Calculated properties

| Crystal | Symmetry | Case | experimental value | Functional | Result |
|---|---|---|---|---|---|
| Mo2WS4Se2 | P3m1, No. 156 | arsenic dopant on a selenium site (As_Se) (next to 3 Mo), 1 in 8 | - | rev-vdW-DF2 | theoretical maximum gap around the Fermi energy 0.376 eV; theoretical HOMO-LUMO energy gap ΔEHL 0.000 eV |
| ordered Sn0.2Si0.8 | C2/m, No. 12 | - | - | PW91 | theoretical maximum gap around the Fermi energy 0.212 eV |
| zinc-blende ZnS | F-43m | - | band gap 3.6 eV (β, 0 K) | HSE06@PBE | theoretical maximum gap around the Fermi energy 3.322 eV; theoretical HOMO-LUMO energy gap ΔEHL 3.322 eV |
| ordered W0.25Mo0.75S2 | P1, No. 1 | tantalum dopant on a molybdenum site (Ta_Mo) (site 2 of 3), 1 in 12 | - | PBE+D3(BJ) | theoretical maximum gap around the Fermi energy 0.603 eV; theoretical HOMO-LUMO energy gap ΔEHL 0.000 eV |
| MoSSe | P-3m1, No. 164 | antimony dopant on a selenium site (Sb_Se), 1 in 8 | MoSSe (P3m1): band gap 1.96 eV (film, 1 layer, 13 K, scanning tunnelling spectroscopy) | r2SCAN | theoretical maximum gap around the Fermi energy 0.479 eV; theoretical HOMO-LUMO energy gap ΔEHL 0.000 eV |
| In3GaTe2Se2 | P3m1 | neutral Te-on-Se antisite (site 1 of 2), 32-atom cell | - | BLYP+D3 | theoretical maximum gap around the Fermi energy 0.222 eV; theoretical HOMO-LUMO energy gap ΔEHL 0.222 eV |
| Zn4SO3 | P-43m, No. 215 | - | - | PBE | theoretical maximum gap around the Fermi energy 0.449 eV; theoretical HOMO-LUMO energy gap ΔEHL 0.449 eV |
| MgRbHBr2 | Pmmm, No. 47 | neutral bromine vacancy defect (Vac_Br), 30-atom cell | - | HSE06@PBE | theoretical maximum gap around the Fermi energy 3.319 eV; theoretical HOMO-LUMO energy gap ΔEHL 1.086 eV; total magnetization of the cell 1 Bohr magnetons; maximum local spin moment 0.025 Bohr magnetons |
| HfSi4C5 | I-4, No. 82 | neutral carbon self-interstitial (C_i), 40-atom cell | - | vdW-DF-cx | theoretical maximum gap around the Fermi energy 0.559 eV; theoretical HOMO-LUMO energy gap ΔEHL 0.559 eV |
| ordered MgGa0.5Al1.5O4 | C2/m, No. 12 | neutral interstitial hydrogen atom (H_i), 28-atom cell | - | PBE | theoretical maximum gap around the Fermi energy 3.029 eV; theoretical HOMO-LUMO energy gap ΔEHL 0.000 eV |
| ordered Ba0.5Sr0.5HfO3 | Imm2, No. 44 | fluorine dopant on an oxygen site (F_O) (site 2 of 3), 16.7% F | - | mBJ | theoretical maximum gap around the Fermi energy 5.183 eV; theoretical HOMO-LUMO energy gap ΔEHL 0.000 eV |
| Li3SbS3 | R-3, No. 148 | - | - | PBE0@PBE | theoretical maximum gap around the Fermi energy 3.378 eV; theoretical HOMO-LUMO energy gap ΔEHL 3.378 eV |
| PaNa3F8 | I4/mmm, No. 139 | neutral interstitial helium atom (He_i), 24-atom cell | - | HSE03 | theoretical maximum gap around the Fermi energy 6.438 eV; theoretical HOMO-LUMO energy gap ΔEHL 6.438 eV |
| monoclinic ZrO2 | P21/c | neutral H interstitial, 24-atom cell | undoped ZrO2 (P21/c): band gap 5.5 eV | PBEsol | theoretical maximum gap around the Fermi energy 3.548 eV; theoretical HOMO-LUMO energy gap ΔEHL 0.000 eV |
| β-WSi2 | - | - | WSi2 (hexagonal, P6222): band gap 0.4 eV (film, from temperature dependence of resistivity, resistivity versus temperature) | SCAN | theoretical maximum gap around the Fermi energy 0.249 eV; theoretical HOMO-LUMO energy gap ΔEHL 0.249 eV |
| beta-Si3N4 | - | - | Si3N4 (amorphous): band gap 5.0 eV (approximate value) | optB86b-vdW | theoretical maximum gap around the Fermi energy 4.248 eV; theoretical HOMO-LUMO energy gap ΔEHL 4.248 eV |